Calculations on BiVLi2O6 [No. 146] with MACE-MPA-0 (machine-learned potential) yield a bulk modulus B of 72 GPa.
Calculations on Pd2Fe3 [No. 139] with EAM (force field) yield a bulk modulus B of 173 GPa.
Calculations on GaIn5P6 [No. 115] with PET-OMat-S+D3(BJ) (machine-learned potential) yield a bulk modulus B of 67 GPa.
Calculations on InZr3N4 [No. 221] with r²SCAN yield a bulk modulus B of 224 GPa.
With PBE, we obtain for Zn2Pt [No. 225] a bulk modulus B of 104 GPa.
Calculations on Fe2Co2Ni [I4mm] with MACE-MPA-0 (machine-learned potential) yield a bulk modulus B of 186 GPa.
Calculations on LaYRh6Al4 [P6/mmm] with PET-OMat-S (machine-learned potential) yield a bulk modulus B of 136 GPa.
Calculations on SnGe4SeTe4 [No. 8] with PET-OMAD-S (machine-learned potential) yield a bulk modulus B of 38 GPa.
With PBE+D3, we obtain for AlIn2N3 [No. 119] a bulk modulus B of 142 GPa.
With PBEsol, we obtain for Zn3CdTe4 [No. 215] a bulk modulus B of 48 GPa.
With PET-OMat-S (machine-learned potential), we obtain for cobalt disilicide [No. 139] a bulk modulus B of 167 GPa. As measured, CoSi2 (Fm-3m) has a bulk modulus of 158 GPa (298 K, 660 A film on Si(100), from fitted C11 and C12, Brillouin scattering).
Calculations on rock-salt lanthanum monoselenide [No. 225] with PBE yield a bulk modulus B of 69 GPa. When it is measured, the bulk modulus is 74 GPa.
With PET-OMat-S (machine-learned potential), we obtain for cristobalite-type BPO4 [I-4] (on the lattice of BAsO4) a bulk modulus B of 44 GPa. In experiments on BPO4 (I-4), the bulk modulus is 56 GPa (powder, high-pressure X-ray diffraction).
Calculations on Ga3InSe4 [No. 156] with PET-MAD-S 1.6+D3(BJ) (machine-learned potential) yield a bulk modulus B of 31 GPa.
With MACE-MPA-0 (machine-learned potential), we obtain for Ni2FePt [No. 47] (remark: not the ground state) a bulk modulus B of 198 GPa.
With PBE, we obtain for Sc2GaInN4 [No. 111] (at the lattice parameters of InGaAl2N4) a bulk modulus B of 258 GPa.
Calculations on cupric oxide [No. 186] with PBEsol yield a bulk modulus B of 151 GPa.
Calculations on rubidium hexafluorotitanate [No. 164] with PBE yield a bulk modulus B of 21 GPa.
Calculations on CuAg3Br4 [No. 166] with GFN1-xTB (tight binding) yield a bulk modulus B of 58 GPa.
Calculations on Mo2CrTaP4 [No. 25] with PET-OMat-S (machine-learned potential) yield a bulk modulus B of 199 GPa.
With vdW-DF-C09, we obtain for Ga2SrP2 [No. 194] a bulk modulus B of 64 GPa.
With PET-MAD-S 1.6 (machine-learned potential), we obtain for SnPdAuIn [No. 156] a bulk modulus B of 89 GPa.
With PBE, we obtain for rock-salt hafnium carbide a bulk modulus B of 241 GPa. In experiments on it, the bulk modulus is 241 GPa (298 K).
With PET-OMat-S (machine-learned potential), we obtain for SrScFeMnO6 [R3] a bulk modulus B of 143 GPa.
Calculations on Tl2BrI [No. 123] with PBEsol yield a bulk modulus B of 19 GPa.
Calculations on CuGa2GeN4 [P-6m2] with PET-MAD-S 1.6 (machine-learned potential) yield a bulk modulus B of 194 GPa.
Calculations on InSi2VO8 [No. 119] with SevenNet-l3i5 (machine-learned potential) yield a bulk modulus B of 193 GPa.
With PBE, we obtain for VN [Fm-3m] a bulk modulus B of 314 GPa. In the lab, VN (B1, Fm-3m) shows a bulk modulus of 268 GPa (film on MgO substrate, may not reflect bulk value).
Calculations on CuTlO [No. 47] with MACE-MPA-0 (machine-learned potential) yield a bulk modulus B of 45 GPa.
With PET-MAD-S 1.6 (machine-learned potential), we obtain for Mg5S3Se2 [No. 160] a bulk modulus B of 53 GPa.
Calculations on In3AlSb2As2 [No. 6] with PET-OMAD-S (machine-learned potential) yield a bulk modulus B of 50 GPa.
Calculations on Zn6SeTe5 [No. 8] with PET-MAD-S 1.6 (machine-learned potential) yield a bulk modulus B of 49 GPa.